Simulation summary

compound; symmetry; expt.; method; remark; highest zone-center phonon frequency [cm-1]
Ba₃(BO₃)As; P6₃/mmc, hexagonal; -; r2SCAN meta-GGA; without LO-TO splitting; 1198
KSr(BH₄)₃; Pna2₁, orthorhombic; -; r2SCAN meta-GGA; without LO-TO splitting; 2449
LaYCu₂O₂Se₂; P4mm, tetragonal; -; r2SCAN meta-GGA; without LO-TO splitting; 480
Mg(HSeO3)2; P21/c; -; r2SCAN meta-GGA; without LO-TO splitting; 2949
Fe₂F₅·2H₂O; C2/c, monoclinic; -; r2SCAN+U; without LO-TO splitting; 3666
In3GaTe4; I-42m; -; r2SCAN+rVV10; "has imaginary modes; without LO-TO splitting"; 208
NaSm₂IrO₆; P2₁/c, monoclinic; -; r2SCAN meta-GGA; without LO-TO splitting; 687
spinel MnSc₂Se₄; -; -; r2SCAN meta-GGA; without LO-TO splitting; 299
K₃GeSe₃; C2/m, monoclinic; -; r2SCAN+rVV10; without LO-TO splitting; 299
K₂Te₂; P6̄2m, hexagonal; -; r2SCAN+rVV10; without LO-TO splitting; 178
CH3O3PSn; P21/c; -; r2SCAN+rVV10; without LO-TO splitting; 3118
anglesite (PbSO₄); Pnma, orthorhombic; highest zone-centre phonon 1157 cm⁻¹ (Raman); r2SCAN meta-GGA; "has imaginary modes; without LO-TO splitting"; 1211
Ca2Pd3O8; R-3m; -; r2SCAN meta-GGA; without LO-TO splitting; 615
Sr₅SnS₆; C2/m, monoclinic; -; r2SCAN+rVV10; without LO-TO splitting; 250
BaMg2Hf2O7; I4/mmm; -; r2SCAN meta-GGA; without LO-TO splitting; 737
LiFe₂F₆; P4₂/mnm, tetragonal; -; r2SCAN+U; "has imaginary modes; without LO-TO splitting"; 555
stannite-type Cu₂FeGeSe₄; -; -; r2SCAN meta-GGA; without LO-TO splitting; 262
Rb2U2O7; P21/c; -; r2SCAN meta-GGA; without LO-TO splitting; 775
half-Heusler ScNiBi; F4̄3m, cubic; -; r2SCAN meta-GGA; without LO-TO splitting; 221
Na₂ZnCl₄; Pnma, orthorhombic; -; r2SCAN meta-GGA; without LO-TO splitting; 307
La₂(CN₂)₃; C2/m, monoclinic; La2(CN2)3 (C2/c): highest zone-centre phonon 2029 cm⁻¹ (powder, FT-IR in KBr pellet); r2SCAN meta-GGA; without LO-TO splitting; 2063
ScV₂O₆; Cm, monoclinic; -; r2SCAN+U; without LO-TO splitting; 976
C₁₆H₈O₁₀Sc₂; I4₁22, tetragonal; -; r2SCAN+rVV10; "has imaginary modes; without LO-TO splitting"; 3850
Sr₂P₂O₇; C2/m, monoclinic; -; r2SCAN meta-GGA; "has imaginary modes; without LO-TO splitting"; 1100